First-principles data

Task: estimate the PBEsol result for Ag1-capped Co2 on Pt.
Answer: elastic strain energy stored in the magnetic film and capping layer 1.69 J m⁻²

Task: estimate the r2SCAN result for alpha-quartz SiO2 (P3121).
Answer: calculated Eg (direct) 6.88 eV
Experiment gives SiO2 (P42/mnm) an optical gap of 8.75 eV (single crystal, 290 K, optical absorption threshold).

Q: What does r2SCAN give for orthorhombic Cu4NpSi2 (Cmmm)?
A: The calculated band gap is 0.00 eV.

Q: What does Golden-rule ionisation rates on PBE orbitals with energies corrected to HSE06 give for 20 um 3C-GaInN2 with 2E15/cm3 doping?
A: The hole-initiated impact ionisation threshold (Eth,h) is 2.53 eV.

Q: What does r2SCAN+rVV10 give for AlV2C MAX phase (P63/mmc)?
A: The net magnetization is 0.00 μ_B/atom.

Task: estimate the r2SCAN result for orthorhombic NiNbSi (Pnma).
Answer: average volume per atom 13.4 A^3/atom

Q: What does r2SCAN give for CaPdH (P4/mmm)?
A: The crystal density is 5.37 g/cc, the energy above the lowest-energy combination of other phases is 65 meV atom⁻¹, the cohesion energy is 3.47 eV/atom and the D(EF) is 0.28 per eV per atom.

Q: What does r2SCAN+rVV10 give for the (0001) surface of TlHfSe2 (P3m1)?
A: The surface energy σ is 0.29 J m⁻².

Task: estimate the rev-vdW-DF2 result for tetragonal TiCaO3 perovskite.
Answer: average volume per atom 11.2 A^3/atom
In the lab, it shows a volume of 11.76 Å³/atom (298 K, diffraction).

Q: What does r2SCAN give for monoclinic LiGe2N3 (Cc)?
A: The ionisation energy of a hydrogen-like donor is 50.96 meV, the donor Bohr radius is 15.5 Å and the static dielectric constant for point-charge screening is 9.1.

Task: estimate the r2SCAN+rVV10 result for Ba3Ga2O5Br2 (I4/mmm).
Answer: enthalpy of formation -2.54 eV/atom

Q: What does PET-MAD, on structures that it relaxed and DFT didn't give for the tetragonal Ru2ThAs2 (001) surface (I4/mmm) (remark: on (001), nearest to As and Th)?
A: The N2 dissociation barrier starting from the gas-phase molecule, with energies and relaxed structures from a machine-learned interatomic potential is 0.31 eV, the dissociation barrier of adsorbed N2 (MLIP, on MLIP-relaxed structures) is 1.25 eV and the transition-state energy ETS for dissociative adsorption of N2 (ML force field for both relaxation and energies) is 0.31 eV.

Q: What does our DFT code (PBE) give for Ag(111) with a top layer of Au3In (temp. 250 °C, pressure 1 Pa)?
A: The lowest exchange energy Eex with the second layer is 0.06 eV, the energy barrier for O + H is 0.41 eV and the activation barrier for OH + H is 1.35 eV.

Q: What does r2SCAN+rVV10 give for the orthorhombic InCl (010) surface (Cmcm)?
A: The surface energy σ is 0.13 J m⁻².

Q: What does VASP (PBE, half hole) give for the silicon dimer terminated by H2N– (left) and –H (right) at a strain of −1%?
A: The N 1s chemical shift is 0.06 eV, the left-atom Si 2p core level shift is 0.73 eV and the Si 2p chemical shift for the right-hand atom is 0.32 eV.

Q: What does HSE06 give for rutile SnO2 (P42/mnm)?
A: The calculated Eg (direct) is 2.92 eV.
As measured, it has a band gap of 3.5 eV (approximate).

Q: What does our DFT code (r2SCAN) give for a charge-neutral OV centre with a single back-site carbon in 3C-SiC under an applied strain of (−0.6, −1.6, −1.4)%?
A: The zero-phonon line is 1.467 eV, the S (Huang-Rhys factor) is 1.64 and the radiative lifetime (τr) is 18.7 ns.

Task: estimate the r2SCAN result for SmMgAu2 (Fm-3m).
Answer: enthalpy of formation -0.79 eV/atom

Q: What does r2SCAN+rVV10 give for SbOCl (P4/nmm)?
A: The calculated band gap is 2.10 eV.

Task: estimate the VASP (PBEsol, Makov-Payne) result for threefold-coordinated F adjacent to Sr in polar HfO2 at Δμ(O) = −2 eV.
Answer: thermodynamic trap depth for the first electron -0.307 eV, optical ionization energy of the first trapped electron 0.672 eV and EB 0.940 eV

Task: estimate the HSE06, with the vacuum from r2SCAN+rVV10 result for the tetragonal TlI (001) surface (I4/mmm).
Answer: E_vac − E_VBM (HSE06) 5.79 eV and electron affinity χ of the lowest-energy surface calculated with HSE06 3.07 eV
When TlI (Cmcm) is measured, the ionisation energy is 5.6 eV (photoelectric emission) and the electron affinity is 3 eV.

Task: estimate the r2SCAN result for orthorhombic ZnRhLa (Pnma).
Answer: average volume per atom 20.5 A^3/atom

Q: What does r2SCAN give for Sr2MgTeO6 (C2/m)?
A: The average volume per atom is 12.4 A^3/atom.

Q: What does r2SCAN give for monoclinic Mo2AlRbO8 (C2/m)?
A: The net magnetization is 0.00 μ_B/atom.